DFT-PBEsol run on Al₂Ga₂BAs₅ (R3m), +0.5% biaxial strain in the (10-10) plane finished: lowest zone-center optical phonon frequency (negative if imaginary) = 43.95 cm⁻¹
r2SCAN+D3(BJ) run on MgGeO₃ ilmenite, -3% uniaxial strain along [0001], other dimensions held finished: static k value = 9.5; vs lab value: unstrained MgGeO3 (Pbca): static permittivity = 6.8 (polycrystal, microwave dielectric measurement)
SCAN+rVV10 run on YOI (Pmmn) finished: heat of formation = -3.11 eV atom⁻¹
r2SCAN+rVV10 run on tetradymite (Bi₂Te₂S) (R3̄m), +1.2% shear strain between [11-20] and [0001] finished: strain energy = 0.231 meV atom⁻¹, shear stress = 0.189 GPa